DFT results

Formula  Symmetry  System  Method  Remark  Result  expt.
FeRh4ZnSn2  P4/mmm  -  DFT-PBEsol  not the ground state  frequency of the lowest Γ-point optical mode (negative values denote imaginary frequencies) 106.8 1/cm  -
ordered Ga2Sb1.5As3.5  R3  -  MACE-MPA-0 (machine-learned potential)  without LO-TO splitting  highest-frequency Γ mode without LO–TO splitting 224 1/cm  -
GaSeS  P1  -  DFT (r2SCAN)  -  conduction-band effective mass 0.30 m_0  -
ordered CaS0.5Se0.5  I-42d  -  PET-OMat-S (machine-learned potential)  -  formation enthalpy -1.83 eV atom⁻¹  -
Cu11Co  C2/m  -  hybrid DFT (HSE06)  -  volume 12.1 Å3/atom  -
Al5Co  P-3m1  -  DFT-PBEsol  -  crystallographic density Dx 3.648 g cm⁻³; mean nearest-neighbor separation 2.613 Å; unit-cell parameter a 2.799 Å; lattice parameter c 13.01 Å; average Co-site bond length (12 nearest neighbors) 2.613 Å  -
C3H6Cl6Si3  P-1  at a pressure of 0.5 GPa  rVV10  -  volume 15.8 Å3/atom  C3H6Cl6Si3 (P-1) at ambient pressure: volume 17.37 Å³/atom (293 K, diffraction)
ordered Ni3In0.5Al0.25Ga0.25  I4/mmm  under biaxial strain of -2.4% in the (001) plane  DFT-PBEsol  -  volume 11.5 Å3/atom  -
CsBrCl2  P63/mmc  +2% biaxial strain in the (0001) plane  PBE0  -  calculated Eg^dir 4.720 eV  -
C3H6N10O3  P1  at 2 GPa  r2SCAN+D3(BJ)  doubtful  conduction-band effective mass 5.00 m_0  -
C10H18Br2N4S2Sn  P-1  uniaxial strain ∥ [010]: +2.4%, transverse dimensions constant  r2SCAN+rVV10  doubtful: the cells may differ in a second way, such as a distortion that only some of them made, so their differences needn't come from the stated change  hole conductivity effective mass (directional harmonic mean) 3.693 m_0  -
Pb5GeO8  P-1  under biaxial strain of -1% in the (001) plane  rev-vdW-DF2  -  volume 16.2 Å3/atom  -